Q: What does SevenNet-l3i5 (machine-learned potential) give for monoclinic Ir2PtNiSi4 (Pm)?
A: The mean atomic volume is 14 Å³ per atom.

Q: What does PET-OMAD-S (machine-learned potential) give for trigonal Mg3SiGe2N6 (P31m)?
A: The mean atomic volume is 12 Å³ per atom.

Q: What does PET-MAD-S 1.6 (machine-learned potential) give for monoclinic ordered Sn0.375Si0.5Ge0.125 (Cm)?
A: The mean atomic volume is 26 Å³ per atom.

Task: estimate the PBEsol result for PdNiGe2 (Pmn21).
Answer: mean atomic volume 15 Å³ per atom

Task: estimate the PBEsol result for thortveitite-type In2Si2O7.
Answer: mean atomic volume 12 Å³ per atom
Experimentally, it has a volume of 11.89 Å³/atom (300 K, diffraction).

Q: What does PET-OMat-S (machine-learned potential) give for trigonal Mo2Co2NiSi4 (P3m1)?
A: The mean atomic volume is 14 Å³ per atom.

Q: What does PBE give for rhombohedral Al2AsBi (R3m)?
A: The mean atomic volume is 28 Å³ per atom.

Task: estimate the GFN1-xTB (tight binding) result for monoclinic InGa3AlP4As (Cm).
Answer: mean atomic volume 23 Å³ per atom

Q: What does PBEsol give for AlIn2P2As (Cm)?
A: The mean atomic volume is 24 Å³ per atom.

Task: estimate the r2SCAN result for W4Mo (R-3m).
Answer: mean atomic volume 16 Å³ per atom

Q: What does MACE-MPA-0 (machine-learned potential) give for HfWN2 (P-6)?
A: The mean atomic volume is 11 Å³ per atom.

Task: estimate the PBEsol result for rhombohedral ZnSiAsBi (R3m).
Answer: mean atomic volume 26 Å³ per atom

Q: What does r2SCAN give for orthorhombic AlNbO4 (Cmc21)?
A: The mean atomic volume is 12 Å³ per atom.

Q: What does r2SCAN give for rhombohedral MgAg (R-3m)?
A: The mean atomic volume is 18 Å³ per atom.
Experiment gives MgAg (Pm-3m) a volume of 17.64 Å³/atom (diffraction).

Task: estimate the PET-OMat-S+D3(BJ) (machine-learned potential) result for Al4P2AsSb (Pm).
Answer: mean atomic volume 23 Å³ per atom

Task: estimate the r2SCAN result for tetragonal WPt3 (I4/mmm).
Answer: mean atomic volume 15 Å³ per atom